DFT results

DD-RSH-CAM gives C4H6Cl10Si4 (space group P-1) (at 2 GPa) a calculated smallest direct gap of 8.323 eV. rev-vdW-DF2 gives MnGeO2 (space group Cmc21, no. 36) a volume of 13.5 Å³ per atom. PET-MAD-S 1.6+D3(BJ) (machine-learned potential) gives CsBrF6 (space group R-3m, no. 166) ([0001] axis strained uniaxially by -1.5%) a volume of 17.8 Å³ per atom. Measurements on unstrained CsBrF6 (R-3) find a volume of 17.48 Å³/atom (diffraction). DFT (PBEsol) predicts that Ag6Au2In (space group Immm) has a formation energy of -0.07 eV per atom. r2SCAN meta-GGA gives wurtzite-stannite MgCu2SiSe4 ([010] axis strained uniaxially by +1%) a hole mass (harmonic mean over directions) of 0.542 m_e, an energy relative to the unstrained cell of 0.421 meV/atom and a uniaxial stress, positive in tension of 0.664 GPa. DFT (PBEsol) gives Ce2IrGe (space group P21/m, no. 11) a mean distance from the Ce site to its 7 nearest neighbours of 3.024 Å. DFT (PBEsol) predicts that cubic BaTiO3 (space group Pm-3m, no. 221) has a calculated smallest direct gap of 1.885 eV. Experiment gives it a band gap of 3.41 eV (thermal gap from high-temperature equilibrium conductivity (above 600 C), conductivity minimum vs PO2). r2SCAN meta-GGA predicts that HfN (space group P63/mmc) (started as NiAs type) has a formation energy of -1.53 eV per atom. In experiments on HfN (B1, Fm-3m), the formation enthalpy is -88.2 kcal/mol (298 K). AM05 predicts that TiRh4Zn2Ge (space group P4/mmm, no. 123) ((001) plane strained biaxially by +2%) has a density of states within about 0.2 eV of the Fermi level of 0.342 states/eV per atom. evGW0@PBEsol predicts that ZnAl2O4 spinel ((111) plane strained biaxially by +2.4%) has a calculated band gap of 6.32 eV. r2SCAN+rVV10 predicts that GeSnO2I2 (space group P4mm, no. 99) has a formation energy of -0.96 eV per atom. HSEsol gives HfCdGa2 (space group P4/mmm, no. 123) a calculated band gap of 0.00 eV. HSE06 hybrid DFT predicts that K2H4CoS2O10 (space group P-1) has a largest spin moment on one atom of 2.754 μB. PET-OMat-S (machine-learned potential) predicts that Ta3Fe (space group Pm-3n) has a bulk modulus of 198 GPa. PET-OMat-S (machine-learned potential) gives Co2CuSi2 (space group R3m, no. 160) a bulk modulus of 174 GPa. HSE06 hybrid DFT gives CdSe (space group Fm-3m, no. 225) (remark: doubtful) a calculated band gap of 0.38 eV. In experiments on CdSe (phase not stated), the band gap is 1.74 eV (direct, approximate). r2SCAN+D3(BJ) gives SrBi2O4 (space group C2/m, no. 12) (under an applied pressure of 1 GPa) a longest distance from O to its first shell of neighbours of 2.278 Å and a change in volume of -3.236 %. r2SCAN meta-GGA predicts that Sr2WAgO6 (space group C2/m, no. 12) ([001] axis strained uniaxially by +3.6%) has a volume of 13.9 Å³ per atom. MS2 predicts that SrNbNO2 (space group P4/mmm, no. 123) has a volume of 13.5 Å³ per atom. HSE06 hybrid DFT predicts that TaHf7N4 (space group P3m1, no. 156) ((0001) biaxial strain, ε∥ = +1.6%, ε⊥ = 0) has a density of states within about 0.4 eV of the Fermi level of 0.417 states/eV per atom, an energy relative to the unstrained cell of 11.57 meV/atom and a mean in-plane stress, positive in tension of 7.452 GPa. r2SCAN meta-GGA predicts that RuAgF6 (space group P-31c) (at 20 GPa) has a mean electron effective mass of 1.81 electron masses. DFT (PBEsol) predicts that V11Co (space group Immm, no. 71) has a lowest optical phonon at the zone centre (negative if imaginary) of 144.4 cm⁻¹. PET-OMat-S (machine-learned potential) predicts that CdZnTe2 (space group P3m1) has a volume of 32.9 Å³ per atom. DFT (PBEsol) predicts that AgNa2VSe4 (space group I-42m) has a mean electron effective mass of 1.26 electron masses.